Calculated properties

* aluminium nitride (AlN) (Fm-3m, #225): TPSSh calculated energy gap 5.8 eV; vs observed: AlN (2H, P63mc): band gap 6.2 eV (300 K)
* AgNi3N (Pm-3m, #221), under biaxial strain of +1.5% in the (001) plane: DFT-LDA calculated energy gap 0.0 eV
* LiRbBr2 (Immm, #71), under an applied pressure of 4.5 GPa: DD-RSH-CAM calculated energy gap 7.4 eV
* B12SiC (R3m, #160): DFT-LDA calculated energy gap 0.0 eV
* RhBiSe (P213), on the lattice of RhSbSe: GAM (remark: doubtful: the gap is so narrow that the bands may be crossed or inverted) calculated energy gap 0.1 eV
* Al4C2SSe (I-4, #82): HSE06 hybrid DFT calculated energy gap 2.3 eV
* AgKCsSb (P21/m, #11): HSE06 hybrid DFT calculated energy gap 1.5 eV
* Ti2Ta4N3 (Cm): LAK calculated energy gap 0.0 eV
* gamma′-AlPt3, -0.75% uniaxial strain parallel to [111]: mBEEF calculated energy gap 0.0 eV
* SnZrO4 (P-421m, #113), periodic 2/2 multilayer: evGW0@r2SCAN calculated energy gap 4.7 eV
* lanthanum scandium oxide (LaScO3) (R3c, #161), constrained to the YScO3 lattice: DD-r2SCANH calculated energy gap 6.9 eV; vs observed: unstrained LaScO3 (Pnma): band gap 6.0 eV (onset of optical conductivity)
* beryllium monosulfide (BeS) (P42/mnm, #136), +4.5% (001) biaxial strain, out-of-plane dimension fixed: B3PW91 calculated energy gap 5.0 eV; vs observed: unstrained BeS (F-43m): band gap 5.5 eV
* Zn4S3Se (Amm2): HSE06 hybrid DFT calculated energy gap 2.8 eV
* CdPd7 (Fm-3m, #225), +1.2% uniaxial strain parallel to [110]: r2SCAN meta-GGA calculated energy gap 0.0 eV
* rubidium(I) oxide (Rb2O) (P63/mmc, #194): r2SCAN meta-GGA calculated energy gap 0.2 eV
* Pt4Pd6LiCu (I4/mmm): HSE06 hybrid DFT calculated energy gap 0.0 eV
* MoNb2TiN4 (Pmm2, #25): HISS calculated energy gap 0.0 eV
* CdLi2GeS2Se2 (C2, #5): HSE06 hybrid DFT calculated energy gap 2.9 eV
* PbNaSeCl (R3m, #160): DD-r2SCANH calculated energy gap 3.1 eV
* KLaTi2O6 (C2/m), -1% uniaxial strain along [010]: HSE06 hybrid DFT calculated energy gap 5.1 eV
* PbCuAsO4 (P-1, #2), +1.5% (001) biaxial strain, out-of-plane dimension fixed: DD-r2SCANH calculated energy gap 4.1 eV
* HfTa2W3 (P-3m1), on the lattice of TiTa2W3: rev-vdW-DF2 calculated energy gap 0.0 eV
* NiAs-type magnesium selenide: WC calculated energy gap 2.3 eV; vs observed: MgSe (zinc blende, F-43m): band gap 4.05 eV (300 K)
* MgKRbH4 (I4mm, #107), under an applied pressure of 15 GPa: PBE0 calculated energy gap 5.7 eV